LiInSn2 (P42/ncm) / DFT-HSE06 / computed bandgap energy 0.00 eV
hexagonal PrCo3B2 (P6/mmm) / DFT-PBE (remark: 4f levels left out) / computed bandgap energy 0.00 eV
tetragonal Ni7O8 (P4/mmm) / PBE+U / computed bandgap energy 0.00 eV
trigonal MgZn2N2 (P-3m1) / DFT-HSE06 / computed bandgap energy 1.45 eV
Sr2AlNbO6 (Fm-3m) / an optimally tuned hybrid with spin-orbit coupling / computed bandgap energy 5.20 eV
monoclinic FrFeSn2O6 (Cm) / r²SCAN+U / computed bandgap energy 2.63 eV
rhombohedral Ti2ON (R-3m) / DFT-PBE / computed bandgap energy 0.00 eV
orthorhombic CrAsTe3 (Pmc21) / r²SCAN+rVV10 / computed bandgap energy 0.45 eV
tetragonal RbAl(CN2)2 (I4/mcm) / DFT-r2SCAN / computed bandgap energy 4.12 eV
orthorhombic Pb2LaF7 (Imm2) / DFT-HSE06 / computed bandgap energy 6.08 eV
tetragonal Ba4CoTi3O11 (P4/mmm) / DFT-r2SCAN / computed bandgap energy 1.21 eV
hexagonal Y2SbAs (P63/mmc) / r²SCAN+rVV10 / computed bandgap energy 0.00 eV
chalcopyrite silver aluminum sulfide / an optimally tuned hybrid with spin-orbit coupling / computed bandgap energy 3.83 eV; vs measured: band gap 3.13 eV (single crystal, room-temperature gap)
TaO2 (P21/c) / DFT-HSE06 / computed bandgap energy 0.94 eV; vs measured: TaO2 (P42/mnm): band gap 0.3 eV (film, spectroscopic ellipsometry)
rhombohedral Tl2BaHgF6 (R-3) / r²SCANh / computed bandgap energy 4.35 eV
tetragonal BaMgI4 (I-4) / G0W0 with spin-orbit coupling / computed bandgap energy 5.00 eV